HSE06 gives Al₅P₂As₂Sb (space group Imm2) a calculated smallest direct gap of 1.758 eV.

rev-vdW-DF2 gives a 2D slab of W₂S₃Se (space group Cm) (2-layer-thick film) an electron affinity χ of 3.73 eV.

PBEsol gives the (112̄0) surface of Hg₂AsI (space group R3m) (film 4.5 angstroms in thickness) an IP of 5.64 eV.

PBEsol gives the (001) surface of rock-salt NiO (film 6.1 angstroms in thickness) (remark: not the ground state; doubtful) a net magnetization of 0.49 μB/atom.

rev-vdW-DF2 gives a neutral Se-on-S antisite defect in MoSSe (space group P6̄m2) (+2% biaxial strain in the (0001) plane, 24-atom supercell) an avg. 1NN radial relaxation around the defect (+ outward, − inward) of 0.028 Å and a greatest distance moved by any host atom of 0.028 Å.

LDA predicts that MgMn₆Sn₅Ge (space group P6mm) (remark: doubtful: it includes the strain energy of another functional's geometry) has a mixing energy relative to MgMn₆Sn₆ and MgMn₆Ge₆ in the P6/mmm structure of 46.06 meV per atom.

rVV10 predicts that the (010) surface of Y₂Sc₃AlN₆ (space group C2/m) (film 4.9 angstroms in thickness) (remark: doubtful: it includes the strain energy of another functional's geometry) has a specific surface energy of 2.73 J/m^2.

TPSS gives cubic perovskite BiAlO₃ (remark: doubtful) a reciprocal of the direction-averaged inverse hole effective mass of 1.208 mₑ.

PBEsol predicts that the (010) surface of Ta₃CN₂ (space group Amm2) (film 13.7 angstroms in thickness) has a density of states within about 0.2 eV of the Fermi energy of 0.379 states/eV per atom.

When bulk HgSe (F-43m) is measured, the band gap is 0.0 eV (zero-gap material). HSE06 predicts that the (110) surface of zinc-blende HgSe (space group F4̄3m) (film 8.7 angstroms in thickness) has a calculated energy gap of 1.28 eV.

PBEsol gives Al substituting for Sn in SnSi9 (space group R3m) (1 in 4) (remark: doubtful: the moment doesn't fit the electron count, so bands are partly filled on this k-mesh) a net spin magnetic moment per cell of 0.555 μ_B and a maximum local spin moment of 0.038 μ_B.

When ZrC (Fm-3m) is measured, the mean surface energy is 0.9 J/m². LDA gives the (110) surface of cubic ZrC (film 8.3 angstroms in thickness) (remark: doubtful: it includes the strain energy of another functional's geometry) a specific surface energy of 3.67 J/m^2.

r2SCAN gives a neutral Ta vacancy (site 2 of 2) in TaWN₂ (space group Pmm2) (supercell size: 24 atoms) an avg. 1NN radial relaxation around the defect (+ outward, − inward) of 0.103 Å and a greatest distance moved by any host atom of 0.119 Å.

In the lab, CdS (P63mc) shows a hole mass of 0.8 m_e (300 K) and a Young's modulus of 42 GPa. In the lab, CdS (hexagonal, P63mc) shows a shear modulus of 15 GPa (293 K, polycrystal average from single-crystal data). PBE+D4 gives zinc-blende CdS (space group F4̄3m) a reciprocal of the direction-averaged inverse hole effective mass of 0.279 mₑ, a modulus of rigidity (Hill average) of 16.04 GPa, an isotropic Young's modulus in the Voigt–Reuss–Hill (VRH) scheme of 44.02 GPa, an elastic constant C11 of 68.90 GPa, an elastic constant C12 of 51.96 GPa and an elastic constant C44 of 24.55 GPa.

optB88-vdW predicts that Ru₂PtNi (space group Pmmm) has a V/N of 13.7 Å³/atom.

As measured, NaBr (Fm-3m) has a shear modulus of 11.6 GPa, a Young's modulus of 29.26 GPa (NaCl structure, polycrystal, 298 K, Voigt-Reuss-Hill average of single-crystal constants, from single-crystal elastic constants), a C11 of 38.7 GPa (rock-salt, single crystal, 293 K), a C12 of 10.01 GPa (cubic, single crystal, 300 K), a C44 of 10.7 GPa (4.2 K) and a Poisson's ratio of 0.264 (isotropic average of measured elastic constants). PET-MAD-S 1.6 (machine-learned potential) predicts that B1 NaBr has a modulus of rigidity (Hill average) of 13.64 GPa, an isotropic Young's modulus in the Voigt–Reuss–Hill (VRH) scheme of 34.02 GPa, an elastic constant C11 of 47.62 GPa, an elastic constant C12 of 9.82 GPa, an elastic constant C44 of 10.94 GPa and a ν_H of 0.247.